Calculated properties

| Formula | Space group | System | Functional | Result | measured |
|---|---|---|---|---|---|
| Nb3RuN4 | P3m1 | Sn substituting for Nb (site 1 of 3), under -0.75% of biaxial strain in the (0001) plane, 16.7% Sn | DFT-PBEsol | N(E) within ~0.4 eV of EF 0.454 states/eV per atom | - |
| HgBa2CoO4 | P4/mmm | - | DFT-PBEsol | N(E) within ~0.4 eV of EF 0.364 states/eV per atom; spin polarization around the Fermi energy -51.27 %; largest on-site spin moment 1.673 Bohr magnetons | - |
| ordered TiSi₀.₅Ge₀.₅ | C2/m | neutral point defect V_Ge, supercell of 32 atoms | DFT-PBE | N(E) within ~0.4 eV of EF 0.680 states/eV per atom | - |
| ordered WAsI₀.₇₅Br₀.₂₅ | Pm | - | DFT-r2SCAN | N(E) within ~0.4 eV of EF 0.427 states/eV per atom | - |
| NiSi | Pmmn | neutral C interstitial, 32-atom cell | RPBE | N(E) within ~0.4 eV of EF 0.313 states/eV per atom | - |
| Ge3Si2C | P3m1 | Sb substituting for Si (next to 4 Ge), 1 in 8 | GFN1-xTB (tight binding) | N(E) within ~0.4 eV of EF 0.204 states/eV per atom | - |
| Re₂YGeC | Cmcm | - | TPSS | N(E) within ~0.4 eV of EF 0.530 states/eV per atom | - |
| AlNbTiC | P3̄m1 | neutral point defect V_Ti, supercell of 32 atoms | DFT-PBEsol | N(E) within ~0.4 eV of EF 0.522 states/eV per atom | - |
| L12 Ru₃Nb | - | neutral point defect V_Ru, supercell of 32 atoms | DFT-PBE | N(E) within ~0.4 eV of EF 1.122 states/eV per atom | - |
| E-phase NiTiSi | - | - | DFT-PBE | N(E) within ~0.4 eV of EF 0.527 states/eV per atom | - |
| SnSi5C4Ge2 | P3m1 | - | TPSS | N(E) within ~0.4 eV of EF 0.164 states/eV per atom | - |
| HfNbCN | R3m | Ti substituting for Nb, 1 in 7 | DFT-PBEsol | N(E) within ~0.4 eV of EF 0.317 states/eV per atom | - |
| CSi3 | P-4m2 | neutral Si vacancy (next to 2 C), 32-atom cell | DFT-PBEsol | N(E) within ~0.4 eV of EF 0.205 states/eV per atom | - |
| TiMoCo2Si2 | Pmn21 | - | DFT-r2SCAN | N(E) within ~0.4 eV of EF 0.573 states/eV per atom | - |
| TlCsIBr₂ | P4/mmm | - | DFT-PBE | N(E) within ~0.4 eV of EF 0.217 states/eV per atom | - |
| IrCuAl4 | I422 | - | DFT-PBE | N(E) within ~0.4 eV of EF 0.419 states/eV per atom | - |
| hcp Zn | P63/mmc | (10-10) surface, 9.1 Å film | PBE+D3 | N(E) within ~0.4 eV of EF 0.315 states/eV per atom | - |
| nickel trialuminide | Cmmm | neutral point defect V_Al (next to 8 Al and 4 Ni), supercell of 32 atoms | DFT-r2SCAN | N(E) within ~0.4 eV of EF 0.368 states/eV per atom | - |
| Fe2B | I4/mcm | - | DFT-PBEsol | N(E) within ~0.4 eV of EF 0.865 states/eV per atom; spin polarization around the Fermi energy -6.33 %; largest on-site spin moment 1.657 Bohr magnetons | ordered moment 1.9 μB (tetragonal CuAl2-type, for Fe) |
| CrB | Cmcm | W substituting for Cr, 1 in 12 | revTPSS | N(E) within ~0.4 eV of EF 0.665 states/eV per atom | - |
| Pt2Pd4GeSi2 | Amm2 | Ni substituting for Pt (4-fold site), 1 in 8 | DFT-PBE | N(E) within ~0.4 eV of EF 0.225 states/eV per atom | - |
| AgIn | P4/mmm | - | PW91 | N(E) within ~0.4 eV of EF 0.346 states/eV per atom | - |
| NbSiC₂ | P3m1 | point defect Bi_Si (site 2 of 3), 11.1% Bi-doped | DFT-PBE | N(E) within ~0.4 eV of EF 0.347 states/eV per atom | - |
| NiFeV₆ | Pm3̄ | - | DFT-PBEsol | N(E) within ~0.4 eV of EF 0.967 states/eV per atom | - |